Computed values

## Co2FeIn (Fm-3m), on the lattice of Co2FeAl
GGA-PBEsol results
nearest-neighbor distance averaged over all atoms: 2.443 Å
average distance from the In site to its 8 nearest neighbors: 2.443 Å

## Mo3Ti4N7 (molybdenum titanium nitride) (C2/m)
GGA-PBEsol results
average distance from the Mo site to its 6 nearest neighbors: 2.172 Å

## C1 N1 V2 (P-3m1), +2% uniaxial strain along [0001]
CHGNet 0.3.0 (machine-learned potential) results
strain energy: 4.049 meV atom⁻¹
uniaxial stress (+ tensile, − compressive): 7.438 GPa

## Ag2 Se4 Si1 Zn1 (I-4)
GGA-PBEsol results
lowest optical-branch frequency at the BZ center (negative for an imaginary mode): 20.68 1/cm

## GeHfO4 (P-6m2)
GGA-PBEsol results
cell volume per atom: 25.2 A^3/atom
lab value: GeHfO4 (I41/a): volume 10.34 Å³/atom (diffraction)

## GdLaO3 (gadolinium lanthanum oxide) (P3m1)
SevenNet-0 (machine-learned potential) results
cell volume per atom: 15.6 A^3/atom

## SnSi2O6 (C2)
GGA-PBEsol results
electron band mass: 0.57 m_e

## Hf1 S2 Se2 Ti1 (P2/m)
r2SCAN meta-GGA results
remark: doubtful
average DOS within approximately ±0.2 eV of the Fermi level: 0.073 states/eV per atom

## HAlO2, sheet, +2.4% uniaxial strain in its plane, at right angles to a shortest lattice vector, other dimensions held
MACE-MPA-0 (machine-learned potential) results
strain energy: 3.449 meV atom⁻¹
uniaxial membrane stress (negative in compression): 3.308 N/m

## YSc2GaN4 (yttrium scandium gallium nitride) (I4/mmm), -2% biaxial strain in the (100) plane
GGA-PBEsol results
strain energy: 13.74 meV atom⁻¹
average in-plane stress (tensile positive): -9.655 GPa

## stannous selenide, nanosheet, +1.2% biaxial strain in its plane
GGA-PBE results
remark: without LO-TO splitting
maximum zone-center phonon frequency (no LO-TO splitting): 196 1/cm

## tungsten(IV) sulfide (Pa-3)
AM05 results
remark: doubtful: it includes the strain energy of another functional's geometry
ΔE relative to R-3m: 402.7 meV atom⁻¹